Calculated properties

Calculations on tetragonal Ba2EuTaO6 (space group I4/m, no. 87) with the Hubbard-I limit (on PBEsol, with multiplets scaled to measurement) yield a charge transfer energy ΔCT from the occupied bands to the 4f shell of 3.32 eV and a valency of the lanthanide ion within Hubbard-I of 3.